First-principles data

compound & symmetry & theory & cell volume per atom [A^3/atom] & lab value \\
\hline
alpha-NiS & #194 & revPBE & 13.8 & volume 13.71 Å³/atom (300 K, diffraction) \\
bcc Fe & - & DFT-PBE & 11.3 & volume 11.70 Å³/atom (8 K, diffraction) \\
L12 ZrRh$_3$ & - & DFT-HSE06 & 14.9 & volume 15.06 Å³/atom (diffraction) \\
hematite (Fe$_2$O$_3$) & - & revPBE+D3 & 10.0 & volume 10.04 Å³/atom (diffraction) \\
L21 Pd$_2$ZrSn & - & r2SCAN+rVV10 & 17.7 & - \\
wurtzite GaN & P63mc & r2SCAN+D4 & 11.3 & volume 11.52 Å³/atom (diffraction) \\
wolframite-type NiWO$_4$ & - & revTPSS & 10.6 & volume 10.65 Å³/atom (diffraction) \\
karrooite (MgTi2O5) & Cmcm & DFT-r2SCAN & 11.3 & volume 11.37 Å³/atom (diffraction) \\